Calculated properties

We ran r²SCAN+rVV10 shifted to the HSE06 gap on Tl2BrF3 (space group C2/m) and found that its refractive index at 589 nm normal to the bc plane is 1.88, its n (E ∥ b, λ = 589 nm) is 1.89 and its index of refraction for c-polarized light (589 nm) is 2.19.

We ran r²SCAN+rVV10 shifted to the HSE06 gap on Cd3(TeO3)2Cl2 (space group C2/m) and found that its n (E ∥ b, λ = 589 nm) is 1.96, its n (λ = 589 nm, E nearly ⊥ ab) is 1.97 and its RI at 589 nm (vibration direction 3° from a) is 2.07.

When the cesium plutonium sulfide Cs4PuS4 (space group I-42m) is calculated with r²SCAN+rVV10 shifted to the HSE06 gap, the index of refraction at 589 nm for light polarized perpendicular to the c-axis is 2.16 and the index of refraction for c-polarized light (589 nm) is 2.21.

We ran r²SCAN+rVV10 shifted to the HSE06 gap on the lithium lead palladium chloride Li2PbPdCl8 (space group P-1) and found that its principal index of refraction at λ = 589 nm with vibration direction 33° from c is 2.45, its index of refraction at 32° to the b-axis for a wavelength of 589 nm is 2.62 and its RI at 589 nm (vibration direction 30° from a) is 2.86.

We ran r²SCAN+rVV10 shifted to the HSE06 gap on C6H5FN2O2 (space group P2_1/c) and found that its principal index of refraction at λ = 589 nm with vibration direction 30° from c is 1.52, its n (E ∥ b, λ = 589 nm) is 2.03 and its RI at 589 nm (vibration direction 35° from a) is 2.04.

We ran r²SCAN shifted to the HSE06 gap on La4O4Se3 (space group Amm2) and found that its refractive index at 589 nm for light polarized along a is 4.58, its n (E ∥ b, λ = 589 nm) is 2.39 and its index of refraction for c-polarized light (589 nm) is 2.33.

When the rubidium palladium selenide RbPd2Se3 (space group R-3m) is calculated with r²SCAN+rVV10 shifted to the HSE06 gap, the index of refraction at 589 nm for light polarized perpendicular to the c-axis is 3.16 and the index of refraction for c-polarized light (589 nm) is 2.85.

When beta-Ge3N4 (space group P63/m) is calculated with r²SCAN shifted to the HSE06 gap, the index of refraction at 589 nm for light polarized perpendicular to the c-axis is 2.12 and the index of refraction for c-polarized light (589 nm) is 2.15. Experiment gives Ge3N4 (Fd-3m) a refractive index of 2.4 (Brillouin scattering combined with laser ultrasonics).

We ran r²SCAN shifted to the HSE06 gap on the sodium strontium magnesium fluoride NaSrMg2F7 (space group Imma) and found that its refractive index at 589 nm for light polarized along a is 1.40, its n (E ∥ b, λ = 589 nm) is 1.40 and its index of refraction for c-polarized light (589 nm) is 1.39.

We ran r²SCAN shifted to the HSE06 gap on the lead iridium fluoride Pb2IrF8 (space group C2/m) and found that its n (E ∥ b, λ = 589 nm) is 1.68, its refractive index at 589 nm normal to the bc plane is 1.69 and its index of refraction for c-polarized light (589 nm) is 1.77.

When WMo3Te2Se6 (space group P-6m2) is calculated with r²SCAN+rVV10 shifted to the HSE06 gap, the index of refraction at 589 nm for light polarized perpendicular to the c-axis is 4.92 and the index of refraction for c-polarized light (589 nm) is 3.64.

We ran r²SCAN+rVV10 shifted to the HSE06 gap on C32H28Cu2N4O12 (space group P-1) and found that its n (λ = 589 nm, E nearly ⊥ ab) is 1.61, its RI at 589 nm (vibration direction 29° from a) is 1.78 and its index of refraction at 49° to the b-axis for a wavelength of 589 nm is 1.81.

We ran r²SCAN+U shifted to the HSE06 gap on the lithium copper iron oxide LiCuFeO4 (space group Imma) and found that its refractive index at 589 nm for light polarized along a is 2.85, its n (E ∥ b, λ = 589 nm) is 3.01 and its index of refraction for c-polarized light (589 nm) is 2.19.

We ran r²SCAN+rVV10 shifted to the HSE06 gap on Ca2ZnBiSb (space group Cmc21) and found that its refractive index at 589 nm for light polarized along a is 4.72, its n (E ∥ b, λ = 589 nm) is 4.55 and its index of refraction for c-polarized light (589 nm) is 4.20.

We ran r²SCAN+U shifted to the HSE06 gap on layered LiCrO2 (space group R-3m) and found that its index of refraction at 589 nm for light polarized perpendicular to the c-axis is 2.11 and its index of refraction for c-polarized light (589 nm) is 1.95.

When the rubidium bismuth tin sulfide Rb3Bi3SnS8 (space group R-3m) is calculated with r²SCAN+rVV10 shifted to the HSE06 gap, the index of refraction at 589 nm for light polarized perpendicular to the c-axis is 2.92 and the index of refraction for c-polarized light (589 nm) is 2.56.